DFT results

[r2SCAN] cadmium beryllium telluride (Cd₄BeTe₅) in No. 82: modulus of elasticity in shear = 18 GPa, modulus of elasticity = 46 GPa
[r2SCAN] PrNiSb in P63/mmc: crystal density = 7.69 g cm⁻³, ΔE vs. competing phases = 50 meV per atom, electronic density of states at the Fermi level N(E_F) = 0.45 per eV per atom
[r2SCAN+U, at the ground state's structure] YSeCl in No. 59: estimated depth of the Ce³⁺ 5d level below the conduction band edge = 0.34 eV
[HSE06] BaSrNiWO6 in F-43m, wavelength: 589: n(589 nm, HSE06) = 2.16, optical birefringence at a wavelength of 589 nm based on the HSE06 electronic structure = 0.000
[a hydrogen-like model (on r2SCAN's band mass)] magnesium carbide (Mg₂C) in No. 225, interstitial Al (remark: a hydrogen-like estimate): donor level below the CBM (DD-RSH-CAM) = 0.02 eV
[r2SCAN+rVV10] Ba₃CuAg intermetallic in No. 11: total magnetic moment per atom = 0.08 Bohr magnetons per atom
[r2SCAN+rVV10] niobium zinc nitride (Nb₃Zn₃N) in No. 227: total magnetic moment per atom = 0.00 Bohr magnetons per atom
[r2SCAN+rVV10] potassium magnesium antimonide (KMgSb) in No. 129, (001)-oriented surface: electron affinity (semilocal DFT) = 0.67 eV, depth of the valence band maximum below the vacuum level in semilocal DFT = 2.40 eV
[RPBE] monoclinic Cu₂GeS₃, (010)-oriented surface (remark: on (010), next to Ge and S): RPBE activation energy for H₂ dissociation from the gas phase = 1.069 eV, RPBE transition-state energy for H₂ dissociation = 1.07 eV, DFT-RPBE energy of side-by-side H₂ dissociation products = -0.10 eV
[r2SCAN] PaTc2Ga in Fm-3m: surface energy for the energetically favored orientation and termination = 1.36 J/m^2
[r2SCAN] BaNi₂Al₉ intermetallic in No. 191, (10-10)-oriented surface, NM calculation: work function = 3.28 eV
[HSE06] cesium copper telluride (CsCu₃Te₃) in No. 63: calculated VBM–CBM gap = 0.00 eV
[r2SCAN+rVV10] chromium phosphide (Cr₁₂P₇) in No. 174, NM calculation: calculated VBM–CBM gap = 0.00 eV
[r2SCAN] high-temperature clinoenstatite (MgSiO₃): mean atomic volume = 10.8 Å^3/atom [lab value: MgSiO3 (Pbca): volume 10.41 Å³/atom (diffraction)]
[r2SCAN] ZnInAlO4 in R3m, (10-11) surface (remark: may be polar): γ_surf = 1.19 J/m^2
[r2SCAN] yttrium magnesium germanide (Y₂MgGe₂) in No. 127: mean formation energy of a set of vacancies = 2.00 eV
[r2SCAN, against HSE06's band edges] Cu4Sn7S16 in R3m, interstitial Al: depth of the defect's deepest level from the nearer band edge = 0.21 eV
[r2SCAN+rVV10] indium aluminum arsenide (InAl₂As₃) in No. 9: crystal density = 4.48 g cm⁻³, ΔE vs. competing phases = 3 meV per atom, cohesive energy (E_coh) = 3.74 eV/atom
[r2SCAN] WPd₃ intermetallic in No. 139, (001)-oriented surface: work function = 4.13 eV
[r2SCAN] Ag2MgGeTe4 in I-4: mean atomic volume = 31.9 Å^3/atom
[r2SCAN] potassium lithium magnesium telluride (KLiMgTe₂) in No. 119: incompressibility = 20 GPa
[r2SCAN+rVV10] scandium carbide (Sc₄C₃) in No. 220: crystal density = 3.87 g cm⁻³, ΔE vs. competing phases = -57 meV per atom, cohesive energy (E_coh) = 6.38 eV/atom
[r2SCAN] ordered Ta₀.₂Nb₀.₈C in No. 71: total magnetic moment per atom = 0.00 Bohr magnetons per atom
[r2SCAN] Sr₃Ir₂Sn₂ intermetallic in No. 57: modulus of elasticity in shear = 30 GPa, modulus of elasticity = 78 GPa